{"formula": "cubic KSnI3", "case": "P = 2 GPa", "xc": "DFT-PBEsol", "mean atomic volume [Å³/atom]": 42.1}
{"formula": "3C-SiC", "xc": "vdW-DF-cx", "mean atomic volume [Å³/atom]": 10.6, "experiment": "volume 10.35 Å³/atom (diffraction)"}
{"formula": "SiO2", "sg": "Cc", "case": "-3.6% uniaxial strain along [010]", "xc": "BKS (force field)", "remark": "doubtful: it relaxed to a cell whose proportions differ from the given one's by over 8%", "mean atomic volume [Å³/atom]": 14.0, "experiment": "unstrained SiO2 (Cc): volume 14.65 Å³/atom (diffraction)"}
{"formula": "Ge2BiSb3Te8", "sg": "Cm", "case": "uniaxial strain ε = +1.5% along [010]", "xc": "DFT-PBEsol", "mean atomic volume [Å³/atom]": 29.5}
{"formula": "ordered Sc0.5In0.5N", "sg": "P4/mmm", "xc": "SevenNet-l3i5+D3(BJ) (machine-learned potential)", "mean atomic volume [Å³/atom]": 12.0}
{"formula": "OsGa3", "sg": "P42/mnm", "xc": "DFT (r2SCAN)", "mean atomic volume [Å³/atom]": 17.8}
{"formula": "InB3N3P", "sg": "Pmm2", "xc": "PBE+D3(BJ)", "mean atomic volume [Å³/atom]": 12.3}
{"formula": "Cu2GaAlO4", "sg": "C2/m", "xc": "PBE+U", "mean atomic volume [Å³/atom]": 10.9}